Simulation summary

According to GGA-PBE, elemental lithium (space group Fm$\bar{3}$m) has a volume of 20.2 Å^3/atom. Experiment gives Li (Fm-3m) a volume of 21.35 Å³/atom (diffraction).

At the SevenNet-l3i5 (machine-learned potential) level, magnesium germanium nitride (space group P3m1) shows a G$_H$ of 64.62 GPa, a Young's modulus E in the Hill approximation of 167.4 GPa, a C$_{11}$ of 239.0 GPa, a C$_{12}$ of 110.5 GPa, a C$_{13}$ of 70.54 GPa and a C$_{33}$ of 248.9 GPa.

At the LDA level, PbSnTe$_2$ (space group R$\bar{3}$m) shows a volume of 31.8 Å^3/atom.

At the GGA-PBEsol level, hexagonal palladium monotelluride shows a volume of 21.0 Å^3/atom. Experiment gives it a volume of 21.17 Å³/atom (diffraction).